Simulation summary

r²SCAN+rVV10 run on CuAgCr₂Ti₂S₈ (Imm2), +3% [100] uniaxial strain (remark: doubtful: the gap is so narrow that the bands may be crossed or inverted) finished: theoretical electronic band gap = 0.06 eV
HSE06@PBE run on GeZrO₃ (P4mm) finished: theoretical electronic band gap = 2.45 eV
DFT-LDA run on PtNi3 (R-3m), no spin (remark: doubtful) finished: density of states within about 0.4 eV of the Fermi energy = 2.009 states/eV per atom
GGA-PBEsol run on MnP-type iron monophosphide (Pnma) (remark: doubtful) finished: density of states within about 0.2 eV of the Fermi energy = 0.261 states/eV per atom
GGA-PBE run on Ni₃Cu₃Sn₂ (Pmm2), under uniaxial strain of +1% in the [001] direction, other dimensions fixed finished: theoretical electronic band gap = 0.00 eV
mBJ run on Hf2ZrSnSe8 (I-42m) finished: theoretical electronic band gap = 0.86 eV
PET-OMAD-S (machine-learned potential) run on In₄AlPAs₄ (Cm) finished: wavenumber of the lowest-lying optical phonon at the Brillouin zone centre (negative if imaginary) = 46.15 cm-1
DFT-LDA run on TaNb₂Ru₉ (P4/mmm), under uniaxial strain of -2.4% in the [110] direction, other dimensions fixed finished: density of states within about 0.4 eV of the Fermi energy = 1.086 states/eV per atom
PBE+D3(BJ) run on Bi₂Si₃O₉ (P6₃/m) finished: cell volume per atom = 13.9 Å³/atom
PBE+D3 run on zinc silicon nitride (P6̄m2) finished: cell volume per atom = 12.3 Å³/atom
GW (G₀W₀@LDA) run on Mg₂AsCl (P3m1), -1.2% (0001) biaxial strain finished: theoretical min. direct gap = 1.870 eV
GGA-PBE run on In₄P₃N (P4̄3m) finished: a = 5.721 angstrom, ρ_calc = 5.020 g/cm³, average nearest-neighbor distance = 2.376 angstrom
r²SCAN run on Na₂VMo₂O₈ (P1̄) finished: net spin moment = 0.23 μ_B/atom
GGA-PBEsol run on Ba₄Mg₂In₂Si₃Ge (Fmm2), under uniaxial strain of +1% in the [001] direction, other dimensions fixed finished: average nearest-neighbor distance = 2.951 angstrom, d_min(Ba–first shell) = 3.587 angstrom, maximum first-shell Ba–neighbour separation r_max = 3.657 angstrom
revPBE run on Ba2MnFeO6 (P4/mmm), -2.4% uniaxial strain along [100] finished: density of states within about 0.2 eV of the Fermi energy = 0.306 states/eV per atom, spin polarisation of the electronic states near the Fermi level = 62.82 %, maximum site-projected spin moment = 3.008 μ_B
DFT-LDA run on AlB3As4 (Imm2) (remark: doubtful) finished: density of states within about 0.2 eV of the Fermi energy = 0.065 states/eV per atom
GGA-PBE run on Na2AlInSi4O12 (C2), +1.2% biaxial strain in the (001) plane finished: effective mass of electrons = 0.45 m_0
GGA-PBE run on diamond cubic silicon finished: cell volume per atom = 20.5 Å³/atom; vs measured: volume = 20.02 Å³/atom (diffraction)
DFT-LDA run on delta1-molybdenum mononitride finished: DOS at E_F = 0.525 states/eV per atom, average v_F = 6.528 10⁵ m/s
PET-MAD-S 1.6 (machine-learned potential) run on Ge5Si3 (P3m1), +3.6% uniaxial strain along [1-100], other dimensions held finished: wavenumber of the lowest-lying optical phonon at the Brillouin zone centre (negative if imaginary) = 53.95 cm-1
GGA-PBE run on cubic RbPbI3 (Pm-3m) finished: bulk modulus B_0 = 15 GPa
GGA-PBEsol run on TaSnTe₄, two-dimensional (2D) nanosheet, biaxially strained in plane by +3% (remark: without LO-TO splitting) finished: highest optical phonon frequency at Γ = 169 cm-1
HSE06@PBE run on LaBiAl₂O₆ (R32) finished: theoretical electronic band gap = 3.97 eV
DFT-LDA run on GeSnO4 (Pmn21) finished: ρ_calc = 6.705 g/cm³, average nearest-neighbor distance = 1.926 angstrom, a = 3.048 angstrom, cell length b = 9.152 angstrom, lattice parameter c = 4.534 angstrom, mean Sn-site bond distance (CN = 6) = 2.033 angstrom